NaHClBr (Cm) by r²SCAN+D3(BJ) => electron effective mass m* 0.41 m_0
AgLuSe₃Sr (C2/m, #12) by PBEsol => electron effective mass m* 0.36 m_0
AgBrCl₃Ga (P1, #1) by HSE06 => volume 33.6 Å3/atom
CdO (Pm3̄n, #223) by r²SCAN (remark: without LO-TO splitting) => highest-frequency Γ mode without LO–TO splitting 558 cm⁻¹ [measured: CdO (rocksalt, Fm-3m): highest zone-centre phonon = 262 cm⁻¹ (infrared measurements)]
Ca₂Cl₅Rb (Immm, #71) by LDA => volume 25.0 Å3/atom
AuCaSi (Pmma, #51) by PET-OMAD-S (machine-learned potential) => volume 21.4 Å3/atom
ordered In₀.₅Al₀.₅Te (I4/mcm, #140) by r²SCAN => harmonic average of the effective mass of holes over crystal directions 0.354 m_0, VRH shear modulus G 12.09 GPa, VRH Young's modulus 29.31 GPa, ν_VRH 0.212, polycrystalline P-wave velocity 2.541 km/s
CdPbO3 (R-3) by r²SCAN => density 8.721 g/cm³, average nearest-neighbor distance 2.167 Å, unit cell dimension a 5.679 Å, unit-cell parameter c 15.04 Å, mean bond length between the Cd site and its 6 nearest neighbours 2.336 Å
Al₂B₂GaSb₅ (R3m, #160) by revTPSS (remark: doubtful: it includes the strain energy of another functional's geometry) => formation energy 0.26 eV/atom
HNaSn (P2₁/m, #11) by MACE-MPA-0 (machine-learned potential) => volume 21.5 Å3/atom
F₂NiO₂ (P1̄, #2), under uniaxial strain of +2.4% in the [010] direction by HISS => theoretical energy band gap 2.60 eV
HfIrCo4 (F-43m) by SevenNet-l3i5 (machine-learned potential) => frequency of the lowest Γ-point optical mode (negative values denote imaginary frequencies) 74.31 cm⁻¹
Al₃As₃Ga₄N₄ (R3m, #160) by PBEsol => formation energy -0.27 eV/atom
AlCoIrTi (Pmmm, #47), constrained to the TiCoNiAl lattice by HLE17 => net spin moment 0.25 μB per atom
CuPt-ordered In₀.₅Al₀.₅P (R3m, #160), under 1.5 GPa by r²SCAN => volume 22.6 Å3/atom
Mg₂O₄Si (P3̄m1, #164) by PBEsol => frequency of the lowest Γ-point optical mode (negative values denote imaginary frequencies) 145.4 cm⁻¹, average high-frequency dielectric constant 2.896, n∞ (orientational average) 1.702, Δn (ne − no) 0.027 [measured: Mg2O4Si (forsterite): refractive index = 1.67 (at 589 nm, single value for birefringent crystal); Mg2O4Si (forsterite, Pnma): size of the birefringence = 0.035 (at 589 nm, gamma minus alpha)]
Mo, (110)-plane biaxial strain: -1.6% by PET-OMAD-S (machine-learned potential) => volume 15.1 Å3/atom [measured: unstrained Mo (Im-3m): volume = 15.58 Å³/atom (diffraction)]
Ag₂AuRbS₂ (C2/m, #12) by r²SCAN => theoretical energy band gap 1.97 eV
SrCaAu2P2 (P-3m1) by r²SCAN => volume 22.0 Å3/atom
Cs₂F₄Sr (I4/mmm, #139), under 1 GPa by PET-MAD-S 1.6 (machine-learned potential) => frequency of the lowest Γ-point optical mode (negative values denote imaginary frequencies) 42.40 cm⁻¹
Ga5N3Sb2 (R3m) by LDA => density of electronic states g(E) within roughly 0.2 eV on either side of the Fermi level 0.236 states/eV per atom
ordered Ga₂S₂Te₀.₅Se₀.₅ (Imm2, #44) by PBEsol => ε(0) 8.9
C₄CuN₄Ni (Cmcm, #63) by r²SCAN+D3(BJ) (remark: doubtful) => electron effective mass m* 1.66 m_0
Cs₃FO₄Se (P4̄3m, #215) by HSE06+BSE => lowest direct exciton binding energy 2.389 eV, refractive index at 589 nm including excitonic effects 1.651
Cu₂MgTa (Pmmm, #47) by PBEsol => ν_VRH 0.316, polycrystalline P-wave velocity 4.454 km/s, polycrystalline shear wave velocity 2.308 km/s, Debye temperature from elastic wave velocities 314.2 K
GeMn₂Se₄ (Cmmm, #65) by HISS (remark: not the ground state; doubtful) => theoretical energy band gap 0.75 eV
Cd₂Se₃Zn (Cc, #9) by PBEsol => formation energy -0.60 eV/atom
O₄SnSr₂ (Cmce, #64), under 2.5 GPa by PBEsol (remark: without LO-TO splitting) => highest-frequency Γ mode without LO–TO splitting 759 cm⁻¹
MgPbYZn₂ (I4̄m2, #119) by r²SCAN-L => density of electronic states g(E) within roughly 0.2 eV on either side of the Fermi level 0.246 states/eV per atom
Pb₃SnTe₅Zn (R3m, #160) by PBEsol => density 7.838 g/cm³, average nearest-neighbor distance 3.092 Å, unit cell dimension a 4.409 Å, unit-cell parameter c 54.50 Å, mean bond length between the Zn site and its 6 nearest neighbours 2.932 Å
AlNbPt2 (P4/mmm) by r²SCAN => density of electronic states g(E) within roughly 0.2 eV on either side of the Fermi level 0.614 states/eV per atom, avg. Fermi velocity vF 4.354 10⁵ m/s
AgNiY₂ (Amm2, #38), constrained to the Y₂PtAg lattice by HSE06 => frequency of the lowest Γ-point optical mode (negative values denote imaginary frequencies) 80.05 cm⁻¹